Calculated properties

DFT-PBEsol gives ordered W$_{0.5}$Mo$_{0.5}$Si$_{2}$ (Cmmm) a density of states within about 0.2 eV of the Fermi level of 0.081 states/eV per atom.
Measurements on BaPb3 (R-3m) find a formation enthalpy of -176 kJ/mol, or -0.456 eV/atom. DFT (LDA) gives BaPb$_{3}$ (R-3m) a formation energy of -0.46 eV per atom.
DFT-PBE gives a neutral vacancy on the bismuth sublattice (site 1 of 2) in monoclinic barium bismuthate (C2/m) (30-atom supercell) a density of states within about 0.4 eV of the Fermi level of 0.101 states/eV per atom.
HSE06@PBE gives Mo2Te3S (Cm) a theoretical band gap of 1.02 eV.
SevenNet-0 (machine-learned potential) gives a neutral W-on-S antisite in 2H-WS2 (P63/mmc) (24-atom cell, S-rich) (remark: doubtful: it includes the strain energy of another functional's geometry) a formation energy of 7.49 eV.
PBE+D3(BJ) gives a 2D sheet of 1T-hafnium disulfide (P-3m1) (5L) an ionization energy of 6.23 eV.
DFT-r2SCAN gives a neutral In-on-Ga antisite in InGaAl2N4 (Pm) (32-atom cell, from the pure elements) a formation energy of 1.65 eV.
rigid-ion Morse (force field) gives ordered Sn$_{0.5}$Ge$_{0.5}$O$_{2}$ (I4$_{1}$/a) a volume of 10.9 Å³ per atom.
DFT-PBE gives GeSi$_{5}$P$_{4}$N$_{4}$ (Pm) a theoretical band gap of 0.00 eV.
DFT (LDA) predicts that a (110)-oriented slab of CeTe (cerium monotelluride) (thickness t ≈ 8 Å) has a work function of 3.10 eV.
PET-MAD-S 1.6 (machine-learned potential) predicts that NbSiC$_{2}$ (R3m) has a bulk modulus of 196 GPa.
DFT-PBEsol predicts that ScIn$_{2}$AlO$_{6}$ (R3) has a theoretical widest gap near the Fermi level of 2.869 eV and a theoretical gap between filled and empty levels of 2.869 eV.
rVV10 gives a neutral Cd-on-Mg antisite in MgCd3Zn2O6 (P3m1) (48-atom cell, from the pure elements) (remark: doubtful: it includes the strain energy of another functional's geometry) a formation energy of 3.59 eV.
MACE-MPA-0+D3(BJ) (machine-learned potential) gives a 2D sheet of ordered InTe$_{0.5}$Se$_{0.5}$ (R3m) (1L) a cleavage energy of 0.30 J/m².
PW91 gives a (100)-oriented ordered Hf$_{0.5}$Ti$_{0.5}$Si surface (Pmn2$_{1}$) (5.6 Å thick layer) a density of states within about 0.2 eV of the Fermi level of 0.518 states/eV per atom.
DFT-PBEsol gives a neutral Ir vacancy in Ir2Pb2O7 (Fd-3m) (44-atom cell) (remark: doubtful: the moment doesn't fit the electron count, so bands are partly filled on this k-mesh) a net spin moment of the cell of 2.778 μB and a largest spin moment on one atom of 0.393 μB.
When the (0001) surface of Ti (P63/mmc) is measured, the work function is 4.45 eV ((0001) face). DFT-r2SCAN predicts that a (0001)-oriented alpha-titanium surface (P6$_{3}$/mmc) (11.5 Å thick layer) has a work function of 4.59 eV.
DFT-r2SCAN gives Si6Sn5Ge (P31m) a hole mass (harmonic mean over directions) of 0.130 m_e, a shear modulus (Hill average) of 44.13 GPa, a Young's modulus (Hill average) of 108.3 GPa, a highest zone-centre vibration of the computed cell of 445.7 cm⁻¹, an energy of mixing from SiGe and SiSn in the P-6m2 structure of 10.61 meV/atom and a Poisson's ratio (Hill average) of 0.227.
DFT-PBEsol gives HfTiN (Cmmm) (remark: without LO-TO splitting) a highest zone-center phonon of 618 cm⁻¹.
DFT-PBE predicts that a (11-20)-oriented ordered Ta$_{0.5}$Nb$_{0.5}$N surface (P-6m2) (5.9 Å thick layer) has a density of states within about 0.2 eV of the Fermi level of 0.616 states/eV per atom.
DFT-r2SCAN predicts that a neutral vacancy on the oxygen sublattice (site 2 of 2) in hexagonal tungsten trioxide (P6/mmm) (24-atom supercell) has a mean outward shift of the defect site's first shell of neighbours of 0.107 Å and a largest shift of a host atom of 0.107 Å.
DFT-r2SCAN gives a (100)-oriented Ag$_{2}$AlGaAs$_{2}$I$_{2}$ surface (C2) (15.3 Å thick layer) an electron affinity of 4.20 eV.
DFT-PBEsol gives a neutral vacancy on the tantalum sublattice in TaSTe (I-4m2) (24-atom supercell) a mean outward shift of the defect site's first shell of neighbours of -0.012 Å and a largest shift of a host atom of 0.541 Å.
In the lab, CoCl2 (R-3m) shows an ordered moment of 3 μB (for Co, neutron diffraction). DFT-r2SCAN gives CdCl2-type CoCl2 (R-3m) a largest spin moment on one atom of 2.554 μB.